- PdAu4 [Immm, No. 71]: EAM (force field) bulk modulus 172 GPa
- Pd5In [C2/m, No. 12]: DFT-r2SCAN atomic volume 15.6 Å3/atom
- C6H3I3 [P212121], at 6 GPa: rev-vdW-DF2 calculated direct band gap 2.293 eV
- cubic Na3SbSe4 [I-43m], at 3 GPa: HSE06@PBE calculated band-gap energy 1.62 eV
- LiAgHgSnS3Te [Cm, No. 8]: DFT-PBEsol atomic volume 25.3 Å3/atom
- TaNbIr10 [C2/m]: DFT-PBEsol θ_D from the mean sound velocity 438.1 K
- CoRhNi4Al8 [P2/m, No. 10]: DFT-r2SCAN atomic volume 13.1 Å3/atom
- Sn4SO7 [R3, No. 146]: DFT-PBEsol median optical excitation energy 5.097 eV
- Co3CuNi4 [Cm, No. 8], +3% (001) biaxial strain: DFT-HSE06 calculated band-gap energy 0.00 eV
- LaAgSeSO8 [P3m1]: DFT-PBEsol (remark: doubtful) hole effective mass (harmonic mean over directions) 4.215 m_e
- Cr2Cu3Ge [P63/mmc, No. 194]: SevenNet-0 (machine-learned potential) (remark: not the ground state; without LO-TO splitting) ω_max(Γ) 385 cm⁻¹
- YSc2BN4 [Pmmm, No. 47]: DFT-HSE06 calculated direct band gap 1.222 eV
- HfPd2Co [P4/mmm, No. 123]: SCAN+rVV10 net magnetization 0.21 Bohr magnetons per atom
- VSn2TaTe7Se [Pm, No. 6]: r2SCAN+rVV10 calculated band-gap energy 0.00 eV
- MgLu2SiO6 [R-3]: HSE06+BSE index of refraction n at a wavelength of 589 nm accounting for electron-hole attraction 2.025
- CH7N7O4 [Pc]: DD-r2SCANH calculated band-gap energy 6.10 eV
- Cd2FeHgTe4 [Pmm2, No. 25]: HISS atomic volume 33.5 Å3/atom
- Y6Fe4AgAu [I4/mmm, No. 139]: HSEsol (remark: doubtful: it relaxed to a cell whose proportions differ from the given one's by over 8%) net magnetization 1.01 Bohr magnetons per atom
- ordered In0.5Ga0.5P [P3m1, No. 156]: vdW-DF2 atomic volume 25.4 Å3/atom
- Cs3SbO4 [Imm2, No. 44]: DD-r2SCANH calculated direct band gap 6.216 eV
- Al2TaC2 [C2/c, No. 15]: DFT-r2SCAN D(E) averaged from about 0.4 eV below to about 0.4 eV above E_F 0.248 states/eV per atom
- C9H7N5 [P-1], at 1.5 GPa: r2SCAN+D3(BJ) atomic volume 9.1 Å3/atom [expt.: C9H7N5 (P-1) at ambient pressure: volume = 10.68 Å³/atom (293 K, diffraction)]
- BaSrScNbO6 [R3, No. 146]: DD-r2SCANH calculated band-gap energy 5.07 eV
- HfTi2Ni4Sb4 [Ama2, No. 40]: DFT-PBEsol formation energy -0.60 eV atom⁻¹